Computed values

Calculations on AuGeTe (Pca2₁) with r2SCAN+rVV10 yield an atomic volume of 23.2 Å^3/atom.
In the lab, Ba3Zn5In2O11 (F-43m) shows a volume of 14.19 Å³/atom (diffraction). Calculations on Ba₃Zn₅In₂O₁₁ (F4̄3m) with HSE06 yield an atomic volume of 14.2 Å^3/atom.
Calculations on Li₂MgSiSe₄ (Pmn2₁) with r2SCAN yield an atomic volume of 23.6 Å^3/atom.
Calculations on Sr3Al2O6 (P21) with r2SCAN+rVV10 yield an atomic volume of 16.9 Å^3/atom.
Calculations on Ti₂TaO₆ (P3̄1m) with r2SCAN yield an atomic volume of 10.7 Å^3/atom.
Experimentally, AgAlO2 (P63/mmc) has a volume of 11.09 Å³/atom (diffraction). With r2SCAN, we obtain for delafossite silver aluminum oxide (R3̄m) an atomic volume of 11.0 Å^3/atom.
With HSE06, we obtain for LaZn₂PN₄ (P3₁21) an atomic volume of 12.1 Å^3/atom.
With r2SCAN, we obtain for Ta₃Ga₂N (P4₁32) an atomic volume of 14.2 Å^3/atom.
With r2SCANh, we obtain for La11CuIn8Ga12O48 (P1) an atomic volume of 13.5 Å^3/atom.
With r2SCAN, we obtain for LaRh₂In₂ (P4/nmm) an atomic volume of 22.1 Å^3/atom.
Calculations on Zn₂BeO₃ (Imm2) with r2SCAN yield an atomic volume of 9.9 Å^3/atom.
Calculations on Zr₃C₂ (R3̄m) with PBEsol yield an atomic volume of 15.3 Å^3/atom.
Calculations on Sc₂Mo (Cmme) with r2SCAN yield an atomic volume of 21.2 Å^3/atom.
With r2SCAN, we obtain for CaAu₁₂ (I4/mmm) an atomic volume of 19.2 Å^3/atom.
Calculations on BaRh₂Si₉ (C2/c) with PBEsol yield an atomic volume of 17.1 Å^3/atom.
Calculations on TlGd₇Mo₁₂O₄₈ (Cm) with r2SCAN yield an atomic volume of 17.2 Å^3/atom.